crystal & space group & system & functional & remark & result & experimental value \\
\hline
BeCd3S2Se2 & Cmm2, orthorhombic & - & r²SCAN & - & unit-cell edge length a 8.069 Å; b lattice parameter 8.197 Å; lattice constant c 5.744 Å & - \\
novgorodovaite (CaCH2O3Cl) & - & Mg replacing Ca, 1 in 4 & r²SCAN & - & unit-cell edge length a 9.635 Å; b lattice parameter 7.336 Å; lattice constant c 6.811 Å; mean dopant–neighbour distance over the 6 closest atoms 2.329 Å; relative change in mean atomic volume -3.322 % & - \\
DyBi2O4Cl & P4/mmm & - & PBE & - & unit-cell edge length a 3.903 Å; lattice constant c 9.102 Å & a = 3.855, c = 8.893 Å (diffraction) \\
chalcopyrite As2SiZn & I-42d, tetragonal & Al replacing Si, 1 in 8 & r²SCAN & - & unit-cell edge length a 5.591 Å; lattice constant c 11.05 Å; mean dopant–neighbour distance over the 4 closest atoms 2.434 Å; relative change in mean atomic volume 0.584 % & - \\
CNNbTa & Pm, monoclinic & Bi replacing Nb (site 3 of 3), 1 in 6 & PBEsol & - & unit-cell edge length a 4.484 Å; b lattice parameter 4.468 Å; lattice constant c 7.054 Å; mean dopant–neighbour distance over the 6 closest atoms 2.335 Å; relative change in mean atomic volume 4.146 % & - \\
Cd4HgTe5 & Cm, monoclinic & Mg replacing Cd (site 4 of 4), 1 in 12 & PBE & - & unit-cell edge length a 8.110 Å; b lattice parameter 4.682 Å; lattice constant c 19.27 Å; mean dopant–neighbour distance over the 4 closest atoms 2.824 Å; relative change in mean atomic volume -0.333 % & - \\
BaFe2S3 & Cmcm, orthorhombic & - & PBE & doubtful & unit-cell edge length a 8.752 Å; b lattice parameter 10.72 Å; lattice constant c 5.166 Å; calculated density 4.731 g/cm³; avg. NN distance rNN 2.344 Å; shortest interatomic distance 2.161 Å & a = 8.795, b = 11.244, c = 5.292 Å (powder XRD at room temperature, on the paper's own axes) \\
GeN2OSi & Cm, monoclinic & Ga replacing Si, 16.7% Ga & PBE & - & unit-cell edge length a 5.731 Å; b lattice parameter 9.273 Å; lattice constant c 5.087 Å; mean dopant–neighbour distance over the 4 closest atoms 1.889 Å; relative change in mean atomic volume 3.224 % & - \\
MgCd2ZnTe4 & Amm2 & Bi substituting for Te (next to 2 Cd, 1 Mg and 1 Zn), 1 in 16 & r²SCAN & - & unit-cell edge length a 4.519 Å; b lattice parameter 9.098 Å; lattice constant c 12.96 Å; mean dopant–neighbour distance over the 4 closest atoms 2.823 Å; relative change in mean atomic volume 0.434 % & - \\
AlGaIn5N7 & R3m, rhombohedral & - & PBE & - & unit-cell edge length a 3.452 Å; lattice constant c 59.63 Å & - \\
Al5As3GaP3 & P3m1, trigonal & - & r²SCAN & - & unit-cell edge length a 3.942 Å; lattice constant c 19.32 Å & - \\
A15 CoV3 & - & - & PBEsol & - & unit-cell edge length a 4.590 Å & a = 4.675 Å (cubic) \\
AlGa3Mg2O8 & Cm, monoclinic & - & PBE & - & unit-cell edge length a 10.22 Å; b lattice parameter 5.917 Å; lattice constant c 5.913 Å & - \\
β-InSe & - & I replacing Se, 1 in 16 & PBE+D3(BJ) & - & unit-cell edge length a 4.060 Å; lattice constant c 16.88 Å; mean dopant–neighbour distance over the 3 closest atoms 2.977 Å; relative change in mean atomic volume 1.468 % & - \\
Ge2HfPt & Pmn21, orthorhombic & - & PBE & - & unit-cell edge length a 3.856 Å; b lattice parameter 5.853 Å; lattice constant c 6.481 Å; calculated density 11.78 g/cm³; avg. NN distance rNN 2.647 Å; shortest interatomic distance 2.606 Å & - \\
O2Os & P42/mnm, tetragonal & H replacing O, 1 in 16 & PBEsol & - & unit-cell edge length a 4.479 Å; lattice constant c 3.158 Å; mean dopant–neighbour distance over the 3 closest atoms 1.934 Å; relative change in mean atomic volume -0.733 % & - \\
Pt2SSe3 & P3m1, trigonal & - & PBE+D3(BJ) & - & unit-cell edge length a 3.723 Å; lattice constant c 9.541 Å & - \\
Heusler MnNi2Sn & - & - & PBE & - & unit-cell edge length a 6.050 Å; calculated density 8.727 g/cm³; avg. NN distance rNN 2.620 Å; shortest interatomic distance 2.620 Å & a = 6.053 Å (L21, 298 K) \\
Br3ClLi4 & Pm-3m, cubic & O replacing Br, 1 in 12 & PBE & - & unit-cell edge length a 5.348 Å; mean dopant–neighbour distance over the 6 closest atoms 1.973 Å; relative change in mean atomic volume -4.274 % & - \\
fluorite-type H2Sc & - & O replacing H, 12.5% O & r²SCAN & - & unit-cell edge length a 4.848 Å; mean dopant–neighbour distance over the 4 closest atoms 2.057 Å; relative change in mean atomic volume 4.871 % & - \\
BiGeSbTe4 & R3m, rhombohedral & - & rev-vdW-DF2 & - & unit-cell edge length a 4.309 Å; lattice constant c 41.67 Å; calculated density 6.793 g/cm³; avg. NN distance rNN 3.003 Å; average spacing between neighboring layers 13.89 Å & - \\
HfN3WZr & C2, monoclinic & - & PBE & - & unit-cell edge length a 5.478 Å; b lattice parameter 9.645 Å; lattice constant c 3.161 Å; calculated density 12.07 g/cm³; avg. NN distance rNN 2.199 Å; W–neighbour distance averaged over the 6 closest atoms 2.256 Å & - \\
Hf3N5Zr2 & R-3m, rhombohedral & - & PBE & - & unit-cell edge length a 3.228 Å; lattice constant c 39.62 Å & - \\
perovskite BaO3Sn & - & Ca replacing Ba, 1 in 8 & PBEsol & - & unit-cell edge length a 4.123 Å; mean dopant–neighbour distance over the 12 closest atoms 2.879 Å; relative change in mean atomic volume -0.861 % & - \\
NbMo3S5Se3 & P3m1 & - & PBE+D3(BJ) & - & unit-cell edge length a 3.235 Å; lattice constant c 24.35 Å & - \\
AsCd2I & R3m, rhombohedral & - & PBEsol & - & unit-cell edge length a 4.469 Å; lattice constant c 22.54 Å & - \\
AlN5Sc4 & R-3m, rhombohedral & - & PBEsol & - & unit-cell edge length a 3.113 Å; lattice constant c 37.95 Å & - \\
IrRu & P4/mmm, tetragonal & - & PBE & - & unit-cell edge length a 2.710 Å; lattice constant c 3.846 Å; calculated density 17.24 g/cm³; avg. NN distance rNN 2.710 Å; shortest interatomic distance 2.710 Å & - \\
Ge2SeSnTe2 & P3m1, trigonal & B replacing Ge (next to 6 Te), 25% B & PBEsol & - & unit-cell edge length a 3.996 Å; lattice constant c 10.68 Å; mean dopant–neighbour distance over the 6 closest atoms 2.769 Å; relative change in mean atomic volume -5.978 % & - \\
GeNi2Pt2Si & P3m1, trigonal & - & PBEsol & - & unit-cell edge length a 3.906 Å; lattice constant c 6.225 Å; calculated density 12.28 g/cm³; avg. NN distance rNN 2.364 Å; shortest interatomic distance 2.295 Å & - \\
Cl2CoH4O2 & C2/m, monoclinic & Te replacing Cl, 25% Te & r²SCAN & - & unit-cell edge length a 7.808 Å; b lattice parameter 8.738 Å; lattice constant c 3.529 Å; mean dopant–neighbour distance over the 2 closest atoms 2.301 Å; relative change in mean atomic volume 9.178 % & - \\
GeSiSn2 & Fmm2, orthorhombic & - & PBEsol & - & unit-cell edge length a 5.275 Å; b lattice parameter 11.22 Å; lattice constant c 5.946 Å; calculated density 6.380 g/cm³; avg. NN distance rNN 2.610 Å; shortest interatomic distance 2.486 Å & - \\